Computed values

chalcopyrite AlCuSe2, (100) biaxial strain, ε = -1.5%; optB86b-vdW+U; hole effective mass (harmonic mean over directions): 0.389 mₑ
tetragonal AlCoPd6 (space group No. 123); r²SCAN (remark: not the ground state); net magnetization: 0.0 Bohr magnetons per atom
orthorhombic B2CoMn (space group No. 26), at 4 gigapascals; PBEsol; electronic density of states near the Fermi level (within about 0.2 eV): 0.651 states/eV per atom; spin polarization P close to the Fermi level: -35.86 %; highest spin magnetic moment among all atomic sites: 1.587 μ_B; magneto-crystalline anisotropy energy per atom (positive values indicate an easy axis): 0.000 meV per atom; magnetocrystalline anisotropy energy density (positive for an easy axis): 0.007 MJ/m³; orbital magnetic moment of the most magnetic element: 0.009 μ_B
C22H14N2 (space group P21/c), at 2 GPa; rVV10 (remark: without LO-TO splitting); highest optical phonon frequency at Γ: 3428 cm-1
HfSSe (space group P63mc), -0.75% uniaxial strain along [1-100]; LDA; volume per atom: 22 Å^3/atom
B2 InTe, at 1.5 gigapascals; SCAN; electronic density of states near the Fermi level (within about 0.2 eV): 0.602 states/eV per atom; avg. Fermi velocity vF: 7.860 10⁵ m/s
monoclinic InLaSeTe (space group No. 6); r²SCAN; hole effective mass (harmonic mean over directions): 0.425 mₑ
triclinic C10H9N3 (space group No. 2), at 2 gigapascals; rVV10; volume per atom: 9 Å^3/atom; vs experiment: C10H9N3 (P-1) at ambient pressure: volume = 10.40 Å³/atom (200 K, diffraction)
PuSi (space group Fm-3m); GAM (remark: not the ground state); electronic density of states near the Fermi level (within about 0.2 eV): 3.913 states/eV per atom; avg. Fermi velocity vF: 1.389 10⁵ m/s; spin polarization P close to the Fermi level: 46.75 %; highest spin magnetic moment among all atomic sites: 5.304 μ_B; total energy with respect to the Pnma structure: 902.4 meV per atom
hexagonal B2Ni3Y (space group No. 191), in the YRh3B2 lattice; r²SCAN; elastic tensor component C33: 157.9 GPa; elastic tensor component C44: 70.10 GPa; highest spin magnetic moment among all atomic sites: 0.000 μ_B; polycrystalline Poisson's ratio ν (Hill average): 0.222; longitudinal sound speed in the polycrystalline material: 5.129 km/s; speed of sound (shear waves, polycrystal): 3.067 km/s
Si2CN4 (space group Aea2), +1% uniaxial strain along [010], other dimensions held; PBEsol; CBM effective mass: 1.00 mₑ
monoclinic CuI6Ru (space group No. 12); rev-vdW-DF2; volume per atom: 31 Å^3/atom